First-principles data

Q: What does DFT-PBEsol give for Al2AsSb (C222)?
A: The hole mass (harmonic mean over directions) is 0.230 m_e, the shear modulus (Hill average) is 33.57 GPa, the Young's modulus (Hill average) is 85.27 GPa, the Poisson's ratio (Hill average) is 0.270 and the Vickers hardness (empirical estimate) is 5.070 GPa.

Q: What does optB88-vdW give for Ni<sub>4</sub>Ag<sub>4</sub>Ge (I4/mmm)?
A: The magnetic moment is 0.07 μB per atom.

Q: What does DFT-PBEsol give for LaSb<sub>2</sub> (P2<sub>1</sub>/c)?
A: The mean distance from the Sb site to its first shell of neighbours is 2.930 Å.

Task: estimate the HSE12 result for Cs<sub>5</sub>RbCl<sub>2</sub>Br<sub>4</sub> (C2/m).
Answer: volume 46.3 Å³ per atom

Task: estimate the DFT-r2SCAN result for Cu2GaScS4 (I-42m).
Answer: static dielectric constant 10.3

Task: estimate the PET-OMat-S (machine-learned potential) result for zinc-blende HgSe (F-43m).
Answer: volume 30.8 Å³ per atom
Experiment gives it a volume of 28.15 Å³/atom (diffraction).

Task: estimate the DFT-PBEsol result for Rb4PI (R-3m).
Answer: formation energy -0.65 eV per atom

Q: What does PET-OMAD-S (machine-learned potential) give for AlAg<sub>2</sub> (I4/mmm) (remark: without LO-TO splitting)?
A: The highest zone-center phonon is 214 cm⁻¹.

Q: What does DFT-PBEsol give for KCu2SbSe4 (I-42m)?
A: The lowest optical phonon at the zone centre (negative if imaginary) is -25.23 cm⁻¹.

Task: estimate the PBEsol+SOC result for VRuCuAu (Pmmm).
Answer: magnetic moment 0.23 μB per atom

Task: estimate the PET-OMAD-S (machine-learned potential) result for α-rhombohedral B (-0.75% uniaxial strain along [11-20]).
Answer: mean lattice thermal conductivity at 300 K 120.0 W/(m K), lattice thermal conductivity across the c axis at 300 K 104.5 W/(m K), lattice thermal conductivity along the c axis at 300 K 150.9 W/(m K) and mean lattice thermal conductivity at 300 K with a single isotope of each element 145.2 W/(m K)
As measured, unstrained B (phase not stated) has a thermal conductivity of 27 W/(m K) (crystalline). As measured, unstrained B (rhombic) has a thermal conductivity of 27.4 W/(m K) (298 K). As measured, unstrained B (β-rhombohedral, R-3m) has a thermal conductivity of 27.4 W/(m K) (298 K).

Task: estimate the MS-PBEl result for L10 CrPt (P4/mmm).
Answer: volume 13.8 Å³ per atom